Q: What does HSE06 give for CuBSSe in I212121?
A: The theoretical lowest direct band-gap energy E<sub>dir</sub> is 2.583 eV.

Q: What does PET-OMAD-S (machine-learned potential) give for N<sub>3</sub>PSr<sub>4</sub> in Cm?
A: The volume is 24 A^3/atom.

Q: What does HSE06 give for ZrNiCuAl in F-43m?
A: The wavenumber of the lowest-lying optical phonon at the Brillouin zone centre (negative if imaginary) is 119.4 cm⁻¹.

Task: estimate the r2SCAN+D3(BJ) result for F<sub>4</sub>Ta in I4/mmm.
Answer: volume 13 A^3/atom

Task: estimate the HSE12s result for ordered ScSb<sub>0.2</sub>P<sub>0.8</sub> in Immm (at the lattice parameters of Y<sub>5</sub>SbP<sub>4</sub>).
Answer: theoretical band gap E<sub>g</sub> 0.0 eV

Task: estimate the LDA result for SnV<sub>3</sub> in P4/mmm.
Answer: near-Fermi-level density of states (DOS, window half-width ≈ 0.2 eV) 0.922 states/eV per atom and avg. Fermi velocity v<sub>F</sub> 2.306 10⁵ m/s

Q: What does HSE06+D3(BJ) give for As<sub>4</sub>O<sub>2</sub>SSe<sub>3</sub> in P1?
A: The ΔH<sub>f</sub> is -0.4 eV atom⁻¹.

Task: estimate the PET-MAD-S 1.6 (machine-learned potential) result for CdHgMgSe<sub>3</sub> in Imm2.
Answer: G<sub>VRH</sub> 15.62 GPa, VRH-averaged elastic modulus E 42.19 GPa, Poisson's ratio ν<sub>H</sub> in the Hill approximation 0.351, longitudinal sound speed in the polycrystalline material 3.476 km s⁻¹, transverse sound velocity v<sub>t</sub> of the polycrystalline aggregate 1.667 km s⁻¹ and θ<sub>D</sub> from the mean sound velocity 183.2 K

Task: estimate the SG4 result for B<sub>4</sub>Ni in R-3m ((0001)-plane biaxial strain: -2%).
Answer: near-Fermi-level density of states (DOS, window half-width ≈ 0.2 eV) 0.159 states/eV per atom, ΔE vs. the undeformed cell 7.485 meV atom⁻¹ and average in-plane stress (tensile positive) -8.382 GPa

Q: What does r2SCAN give for NbP<sub>2</sub>V in Pmc2<sub>1</sub>?
A: The electron-phonon resistivity at 300 K is 88 μΩ-cm.

Task: estimate the PET-OMat-S (machine-learned potential) result for AlCY<sub>2</sub>Zn in P4/mmm.
Answer: B<sub>0</sub> 87 GPa

Task: estimate the PBEsol result for AlB2-type B<sub>2</sub>Y.
Answer: volume 12 A^3/atom
Measurements on it find a volume of 12.12 Å³/atom (diffraction).

Task: estimate the HSE06 result for KYS2 in R-3m (+2% biaxial strain in the (11-20) plane, other dimensions held) (remark: without LO-TO splitting).
Answer: highest Γ-point phonon frequency 264 cm⁻¹

Task: estimate the GLLB-SC result for ordered Mg<sub>0.5</sub>Hg<sub>0.5</sub>S in Cm.
Answer: m<sub>e</sub>* 0.21 mₑ

Task: estimate the PBEsol result for CaMgSi<sub>3</sub> in Pmn2<sub>1</sub>.
Answer: ΔH<sub>f</sub> -0.1 eV atom⁻¹

Task: estimate the SevenNet-l3i5 (machine-learned potential) result for MoPdSe<sub>4</sub> in P2<sub>1</sub>/c (remark: doubtful: the cell and its end members may not have kept one structure).
Answer: enthalpy of mixing ΔH<sub>mix</sub> from the Pbca end members PdSe<sub>2</sub> and MoSe<sub>2</sub> -22.47 meV atom⁻¹